* rhombohedral YOF, P = 2.5 GPa: WC calculated smallest valence-to-conduction band gap at the same k-point 4.998 eV; vs expt.: YOF (R-3m) at ambient pressure: band gap 7.2 eV (powder)
* zinc-blende InP (F-43m), under biaxial strain of -2% in the (110) plane: DFT-PBEsol calculated smallest valence-to-conduction band gap at the same k-point 0.576 eV; vs expt.: unstrained InP (cubic (-43m), F-43m): band gap 1.35 eV
* tetragonal Al2GaN3 (I4/mmm): DFT (LDA) calculated smallest valence-to-conduction band gap at the same k-point 3.332 eV; vs expt.: Al2GaN3 (alloy, P63mc): band gap 4.87 eV (film, optical transmittance and reflectance)
* rock-salt SrS (Fm-3m): LDA (VWN) calculated smallest valence-to-conduction band gap at the same k-point 2.692 eV; vs expt.: smallest direct gap 4.83 eV (NaCl structure, 2 K, at X)
* tetragonal PtS (P42/mmc): GW (G₀W₀@PBEsol) calculated smallest valence-to-conduction band gap at the same k-point 1.327 eV; vs expt.: optical gap 0.8 eV (298 K)
* tetragonal Si2GeSn (P-4m2): mBJ calculated smallest valence-to-conduction band gap at the same k-point 0.871 eV
* hexagonal BN (P-6m2), under biaxial strain of -2% in the (0001) plane: GW (G₀W₀@PBE) calculated smallest valence-to-conduction band gap at the same k-point 6.344 eV; vs expt.: BN (hexagonal (layered), P63/mmc): smallest direct gap 6.42 eV (film, 300 K, photocurrent excitation spectroscopy)
* 3C-SiC (F-43m): GLLB-SC calculated smallest valence-to-conduction band gap at the same k-point 5.607 eV; vs expt.: smallest direct gap 6.0 eV (3C, 298 K)